Simulation summary

CaZnSiGeN4 (I-4), under biaxial strain of -1% in the (001) plane by r²SCAN => average volume per atom 11.9 Å3/atom
Sc2FeAl4Si2 (I4/mmm) by vdW-DF-cx => average volume per atom 16.4 Å3/atom
Sc3GaAl3N7 (R3m) by PET-MAD-S 1.6 (machine-learned potential) => average volume per atom 9.7 Å3/atom
TiPt2Al5 (I4/mmm), uniaxially strained by -2.4% along [100] by GGA-PBEsol => average volume per atom 14.9 Å3/atom
MoCo2NiSi5 (Cm) by GFN1-xTB (tight binding) => average volume per atom 14.9 Å3/atom
Fe2CoPt2Ni3 (Pmmm), -1.5% uniaxial strain along [100] by GGA-PBEsol => average volume per atom 11.9 Å3/atom
La5SbBi4 (I4/m) by PET-MAD-S 1.6 (machine-learned potential) => average volume per atom 36.5 Å3/atom
Nd2BiO2 (I4/mmm) by r²SCAN (remark: doubtful: the cell isn't fully relaxed) => average volume per atom 22.1 Å3/atom
ordered W0.5Mo0.5Ge0.5Si1.5 (P4mm) by PET-MAD-S 1.6 (machine-learned potential) => average volume per atom 13.7 Å3/atom
ordered PbMgS0.5Se1.5 (P3m1) by PET-OMAD-S (machine-learned potential) => average volume per atom 30.4 Å3/atom
Fe3Pd8 (C2/m) by HSE => average volume per atom 14.5 Å3/atom
Mn4PtNi5 (C2/m) by SevenNet-0 (machine-learned potential) => average volume per atom 12.5 Å3/atom
K2Fe2AlGaH12 (C2), -1.5% biaxial strain in the (001) plane by PET-OMAD-S+D3(BJ) (machine-learned potential) => average volume per atom 9.6 Å3/atom
C7H5P (Pc), uniaxially strained by -0.5% along [010] by rVV10 => average volume per atom 11.8 Å3/atom
Sr3MnN3 (P6_3/m), under biaxial strain of -0.5% in the (0001) plane by r²SCAN => average volume per atom 19.0 Å3/atom
ordered Hf0.25Zr0.75Sb0.5As0.5 (P3m1) by HSEsol => average volume per atom 21.4 Å3/atom
CsAgSe (Cmcm) by r²SCAN => average volume per atom 40.3 Å3/atom
PtAuO2 (P2/m) by SevenNet-0 (machine-learned potential) => average volume per atom 14.6 Å3/atom
Ga6AlAsSb6 (R3m), under biaxial strain of -2% in the (0001) plane by PET-OMAD-S (machine-learned potential) => average volume per atom 27.0 Å3/atom
AgAlO2 (I-42d) by rev-vdW-DF2 => average volume per atom 12.8 Å3/atom; vs experiment: AgAlO2 (P63/mmc): volume = 11.09 Å³/atom (diffraction)
Hf3NbRu3Co (Amm2) by GGA-PBEsol => average volume per atom 15.9 Å3/atom
BeSe (P63/mmc), at 8 GPa by LDA => average volume per atom 13.2 Å3/atom
Hf7TiC2N2 (Pmm2) by r²SCAN => average volume per atom 15.4 Å3/atom
TaCoTe5 (Cmcm) by r2SCAN+rVV10 => average volume per atom 26.0 Å3/atom
Mn2Fe3Co2 (I4mm) by PET-OMat-S (machine-learned potential) => average volume per atom 11.1 Å3/atom
argyrodite Li6PO5Cl by r²SCAN => average volume per atom 10.6 Å3/atom
MnRhCl6 (C2), spins parallel by BEEF-vdW => average volume per atom 24.8 Å3/atom
CoPd5 (R32), at 12 GPa by MS-PBEl => average volume per atom 13.5 Å3/atom
NaBaVF6 (P312) by GGA-PBEsol => average volume per atom 16.4 Å3/atom
In6GaN7 (R3) by SevenNet-l3i5+D3(BJ) (machine-learned potential) => average volume per atom 15.1 Å3/atom
ordered GaTe0.5S0.5 (R3m) by rev-vdW-DF2 => average volume per atom 26.2 Å3/atom
Sc3Sb2Se (Immm) by GGA-PBEsol => average volume per atom 22.9 Å3/atom